Simulation summary

At the PBEsol level, monoclinic ordered Ta0.5Nb1.5Se3 in Pm (-1% (001) biaxial strain) shows a lattice parameter a of 6.442 Å, a length of lattice vector b of 3.339 Å, a unit-cell parameter c of 9.195 Å, a theoretical density of 8.055 g/cm^3, an average distance from each atom to its closest neighbor of 2.560 Å and a smallest first-neighbour distance of niobium of 2.505 Å.
At the RPBE level, monoclinic ordered Cd2MnSe1.5Te1.5 in Pm (-1.2% (001) biaxial strain) shows a maximum spin magnetic moment on a single atom of 4.229 Bohr magnetons.
According to PBEsol, cubic Ta in Im-3m (pressure: 2 GPa) has a mean atomic volume of 17.5 Å3/atom. As measured, Ta (Im-3m) at ambient pressure has a volume of 18.01 Å³/atom (diffraction).
According to PBEsol, InGaAl2O6 in R3 (-3.6% biaxial strain in the (0001) plane) has a mean atomic volume of 9.3 Å3/atom.
According to GW (G₀W₀@PBE), hexagonal BN (pressure: 2 GPa) has a computed band gap of 4.54 eV. Experimentally, BN (hexagonal, P63/mmc) at ambient pressure has a band gap of 6.4 eV (approximate).
At the PBEsol level, trigonal Al3As2Sb in P3m1 shows a bulk modulus K of 64 GPa.
According to LAK, trigonal HfMoCN in P3m1 has a D(E) averaged from about 0.2 eV below to about 0.2 eV above EF of 0.348 states/eV per atom and a mean Fermi velocity ⟨vF⟩ of 3.934 10⁵ m/s.
At the PET-OMat-S (machine-learned potential) level, monoclinic ordered InAs0.625Sb0.375 in Pm (biaxially strained by +3% in the (100) plane, cell otherwise fixed) shows a strain energy per atom of 17.35 meV per atom and an average of the two in-plane principal stresses (tension taken as positive) of 2.668 GPa.